DFT results

DFT-r2SCAN gives a neutral La vacancy in LaNiBN [P4/nmm] (32-atom cell) a density of states within about 0.4 eV of the Fermi energy of 0.352 states/eV per atom.
DFT-PBE predicts that CoNiCu2 [Pmm2] has a density of states within about 0.4 eV of the Fermi energy of 0.947 states/eV per atom, a degree of spin polarisation around E$_{F}$ of -48.36 % and a maximum local spin moment of 1.674 μ_B.
DFT-PBEsol gives the V$_\text{Si}$ (q = 0) defect in inverse Heusler Mn$_{2}$RuSi (32-atom cell) (remark: doubtful) a density of states within about 0.4 eV of the Fermi energy of 0.623 states/eV per atom, a degree of spin polarisation around E$_{F}$ of 75.68 %, a net magnetic moment of the simulation cell (spin only) of 12.34 μ_B and a maximum local spin moment of 2.791 μ_B.
LDA (VWN) gives Pt$_{2}$S$_{2}$Se$_{4}$Ti [#156] a density of states within about 0.4 eV of the Fermi energy of 0.298 states/eV per atom.
DFT-PBEsol gives FeMn$_{2}$SSe$_{2}$ [#156] a density of states within about 0.4 eV of the Fermi energy of 0.780 states/eV per atom, a degree of spin polarisation around E$_{F}$ of -16.18 % and a maximum local spin moment of 3.819 μ_B.
In the lab, Sn (Fd-3m) shows a C11 of 69 GPa (semiconducting form), a C12 of 29.3 GPa (semiconducting form) and a C44 of 36.2 GPa (inelastic neutron scattering). In the lab, Sn (I41/amd) shows a shear modulus of 18 GPa (cast) and a Young's modulus of 50 GPa. DFT-PBEsol gives alpha-tin [#227] a density of states within about 0.4 eV of the Fermi energy of 0.089 states/eV per atom, a G$_{Hill}$ of 22.00 GPa, a Young's modulus (Voigt–Reuss–Hill average) of 56.12 GPa, a stiffness matrix element C11 of 62.23 GPa, a stiffness matrix element C12 of 31.40 GPa and a stiffness matrix element C44 of 27.92 GPa.
DFT-r2SCAN gives the Zn$_\text{Ni}$ defect in FeMnNi$_{6}$ [#225] (1 in 24) a density of states within about 0.4 eV of the Fermi energy of 0.531 states/eV per atom, a degree of spin polarisation around E$_{F}$ of -41.29 %, a net magnetic moment of the simulation cell (spin only) of 42.49 μ_B and a maximum local spin moment of 3.526 μ_B.
DFT-PBE predicts that a neutral Ti-on-Ir antisite in TiIrO4 [I-4m2] (30-atom cell) (remark: doubtful) has a density of states within about 0.4 eV of the Fermi energy of 0.381 states/eV per atom.
AM05 predicts that the B$_\text{C}$ defect (site 3 of 3) in C$_{5}$Nb$_{2}$Si$_{3}$ [#44] (20% B) has a density of states within about 0.4 eV of the Fermi energy of 0.352 states/eV per atom.
DFT-PBE gives Nb$_{2}$O$_{8}$TiV [#71] a density of states within about 0.4 eV of the Fermi energy of 0.473 states/eV per atom, a degree of spin polarisation around E$_{F}$ of 55.26 %, a maximum local spin moment of 1.448 μ_B and an energy relative to the composition-weighted average of VNbO$_{4}$ and TiNbO$_{4}$ in their Cmmm forms of -9.633 meV atom⁻¹.
DFT-PBEsol predicts that the Li$_\text{Sn}$ (q = 0) defect in Li$_{4}$Mg$_{2}$PbSn [#166] (32-atom cell) has a density of states within about 0.4 eV of the Fermi energy of 0.269 states/eV per atom.
DFT-PBE gives the Te$_\text{Se}$ defect in palladium diselenide (PdSe$_{2}$) [#205] (1 in 16) a density of states within about 0.4 eV of the Fermi energy of 0.579 states/eV per atom.
DFT-PBE predicts that ZrTiN2 [P3m1] has a density of states within about 0.4 eV of the Fermi energy of 0.294 states/eV per atom.
DFT-r2SCAN predicts that the Al$_\text{Pt}$ (q = 0) defect in FeSi-type AlPt (32-atom cell) has a density of states within about 0.4 eV of the Fermi energy of 0.167 states/eV per atom.
AM05 predicts that the Al$_\text{Ga}$ defect in BaGa$_{2}$H$_{2}$ [#164] (1 in 12) has a density of states within about 0.4 eV of the Fermi energy of 0.073 states/eV per atom.
PBEsol+SOC predicts that a two-dimensional crystal of LaLuTe$_{6}$ (under +2.4% of biaxial strain in its plane) (remark: doubtful) has a density of states within about 0.4 eV of the Fermi energy of 0.329 states/eV per atom.
DFT-r2SCAN predicts that the O$_\text{P}$ defect (site 2 of 2) in AsNb$_{4}$P$_{3}$ [#5] (16.7% O) has a density of states within about 0.4 eV of the Fermi energy of 0.330 states/eV per atom.
DFT-PBEsol predicts that a two-dimensional crystal of Pt$_{2}$Se$_{3}$Te$_{3}$Zr has a density of states within about 0.4 eV of the Fermi energy of 0.272 states/eV per atom.
DFT-r2SCAN gives the V$_\text{Ge}$ (q = 0) defect in GeSi$_{3}$ [#166] (32-atom cell) a density of states within about 0.4 eV of the Fermi energy of 0.464 states/eV per atom.
DFT-PBE gives AgAsEu [#194] (remark: doubtful) a density of states within about 0.4 eV of the Fermi energy of 1.011 states/eV per atom and a degree of spin polarisation around E$_{F}$ of 84.24 %.
DFT-PBE gives V13Ni3 [P4/mmm] a density of states within about 0.4 eV of the Fermi energy of 1.218 states/eV per atom.
DFT-PBEsol gives C$_{5}$Hf$_{2}$Ta$_{3}$ [#139] a density of states within about 0.4 eV of the Fermi energy of 0.276 states/eV per atom.
PW91 predicts that Mo$_{3}$RuSi$_{8}$ [#65] has a density of states within about 0.4 eV of the Fermi energy of 0.344 states/eV per atom.
SCAN gives the Li$_\text{i}$ (q = 0) defect in Al$_{4}$N$_{3}$P [#156] (32-atom cell) a density of states within about 0.4 eV of the Fermi energy of 0.099 states/eV per atom.